DFT results

When ordered Rb<sub>0.5</sub>K<sub>0.5</sub>BiF<sub>4</sub> [C2/m, monoclinic] is calculated with BEEF-vdW, the cell volume per atom is 19.0 Å³ per atom.
When Zr5Mo [Cmmm] is calculated with r2SCAN, the cell volume per atom is 21.9 Å³ per atom.
We ran r2SCAN on ZnCdSn<sub>3</sub>O<sub>8</sub> [Cm, monoclinic] (+1% [010] uniaxial strain) and found that its cell volume per atom is 13.1 Å³ per atom.
When Ti<sub>3</sub>Pt [Pm-3n, cubic] (+1% (111) biaxial strain) is calculated with MS-B86bl, the cell volume per atom is 16.0 Å³ per atom. Measurements on unstrained Ti3Pt (Pm-3n) find a volume of 15.91 Å³/atom (diffraction).
We ran HSE06 on Sr<sub>2</sub>TiSnO<sub>6</sub> [C2/m, monoclinic] and found that its cell volume per atom is 12.5 Å³ per atom.
We ran SCAN+rVV10 on BaBePH [P3m1, trigonal] and found that its cell volume per atom is 17.2 Å³ per atom.
When ordered CaRu<sub>2</sub>GeAs<sub>0.5</sub>P<sub>0.5</sub> [Amm2, orthorhombic] is calculated with PET-MAD-S 1.6 (machine-learned potential), the cell volume per atom is 17.5 Å³ per atom.
We ran PET-OMAD-S (machine-learned potential) on Ti2C [P-3m1] and found that its cell volume per atom is 13.0 Å³ per atom.